With r2SCANh, we obtain for NaCa2BiTi4O12 [Pm] a V/N of 11.5 Å3/atom.
Calculations on NiP [Pbca] with r²SCAN yield a V/N of 12.5 Å3/atom. Experimentally, it has a volume of 12.72 Å³/atom (diffraction).
With HSE06+D3, we obtain for InGe2Se [P3m1] a V/N of 25.1 Å3/atom.
Calculations on Ag3PSe4 [Pmn21] with r2SCAN+rVV10 yield a V/N of 23.8 Å3/atom.
Calculations on K2Cu2SeS [P-6m2] with r2SCAN+rVV10 yield a V/N of 22.3 Å3/atom.
With HSE06, we obtain for Th3GeO8 [P4/nbm] a V/N of 13.6 Å3/atom.
With PBEsol, we obtain for HfTaGe2As2 [P4mm] a V/N of 17.3 Å3/atom.
Calculations on Sn2Ta2O7 [Fd-3m] with HSEsol yield a V/N of 13.3 Å3/atom. When it is measured, the volume is 13.04 Å³/atom (diffraction).
Calculations on MgIn8Pb2 [I4/mmm] with PBEsol yield a V/N of 25.9 Å3/atom.
Calculations on V3Co2PN [P4/mmm] with r²SCAN yield a V/N of 11.1 Å3/atom.
Calculations on CrF2 [P2_1/c] with r2SCAN+U yield a V/N of 13.1 Å3/atom. In the lab, it shows a volume of 12.96 Å³/atom (diffraction).
Calculations on La3Ag [R-3c] with r2SCAN+rVV10 yield a V/N of 32.3 Å3/atom.
With HSE06, we obtain for GeSiB7As7 [Pmm2] a V/N of 14.4 Å3/atom.
With r2SCAN+U, we obtain for KAlV3O8 [Cm] a V/N of 10.8 Å3/atom.
Calculations on TlLa2NbW2O12 [C2/c] with r²SCAN yield a V/N of 15.1 Å3/atom.
With r²SCAN, we obtain for ZrSnTe3 [Fddd] a V/N of 34.2 Å3/atom.